MgCdS2 in R3m, (11-20)-oriented surface, 6.1 Å thick film by DFT-HSE06 → calculated minimum vertical band gap 3.331 eV
LaPd4ZnAl2 in R-3m, In_Zn, sublattice concentration 1/4 by OFR2 (remark: doubtful: it includes the strain energy of another functional's geometry) → energy of substitution 0.62 eV
rhombohedral lanthanum orthoferrite by DFT-HSE06 (remark: doubtful: it includes the strain energy of another functional's geometry) → heat of formation -2.72 eV per atom; vs measured: LaFeO3 (Pnma): formation enthalpy -1351 kJ/mol (compiled experimental thermochemistry)
HfW3N2 in P4mm, V_W (q = 0) (site 3 of 3), 24-atom supercell, elemental reference states by MACE-MPA-0 (machine-learned potential) → formation energy -0.54 eV
MgCd8 in I4/mmm by DFT-r2SCAN → calculated energy gap 0.00 eV
NiWO4 in P2/c, As substituting for W, 25% As by DFT-PBEsol (remark: not the ground state) → net spin magnetization integrated over the cell 7 μ_B, max. atomic spin moment ms 1.461 μ_B
KRbLiHgF6 in F-43m by DFT-r2SCAN → density of electronic states g(E) within roughly 0.4 eV on either side of the Fermi level 0.455 states/eV per atom
Mn2Fe5Co in I4mm by DFT-HSE06 → total magnetic moment per atom 2.80 μB/atom
SnPtSSe3 in Cm, 2D sheet, 2 ML by r2SCAN+D3(BJ) → calculated minimum vertical band gap 1.252 eV
Ta3In in P4/mmm, (110) surface, 12.1 Å film by DFT-HSE06 → density of electronic states g(E) within roughly 0.2 eV on either side of the Fermi level 0.501 states/eV per atom
GaAl2Sb3 in Cc, (010)-oriented surface, 6.5 Å thick film by HISS+SOC → calculated minimum vertical band gap 0.861 eV
SrRhZnIn in R3m, (11-20)-oriented surface, 6.6 Å thick film by optPBE-vdW → density of electronic states g(E) within roughly 0.2 eV on either side of the Fermi level 0.617 states/eV per atom